Calculated properties

Ge3 Si1 Sn2 (P3m1), indium dopant on a tin site (next to 4 Sn), 1/12 substitution by DFT-PBE (remark: doubtful) => net spin moment of the cell 0.365 μB, largest spin moment on one atom 0.022 μB
α-SnSe (Pnma), freestanding sheet, 1 monolayer by rev-vdW-DF2 => computed band gap 0.92 eV; vs expt.: SnSe (alpha phase, Pnma): band gap 1.4 eV (few layers, film, 6 layers, 4.2 K, scanning tunneling spectroscopy)
Cd1 O3 Sn1 (C2/m) by DFT-PBE => energy of formation -1.35 eV/atom
Mo1 N4 Ta1 W2 (P3m1), neutral tungsten-on-molybdenum antisite defect, supercell of 32 atoms by r²SCAN+SOC => density of states within about 0.4 eV of the Fermi level 0.325 states/eV per atom
IrAgCuAl9 (P4mm), neutral C interstitial, 24-atom cell by DFT-PBEsol => largest shift of a host atom 0.564 Å
As1 In2 P1 (P-4m2), neutral arsenic-site vacancy, supercell of 32 atoms by DFT-PBE => mean outward shift of the defect site's first shell of neighbours -0.309 Å, largest shift of a host atom 0.426 Å
cinnabar HgTe, antimony dopant on a tellurium site, 16.7% Sb-doped, under +2.25% (0001) epitaxial strain by DFT (LDA) => computed gap between filled and empty levels 0.000 eV
Mo1 O6 W1 (Pmc2_1) by LAK (remark: doubtful: it includes the strain energy of another functional's geometry) => energy of formation -2.25 eV/atom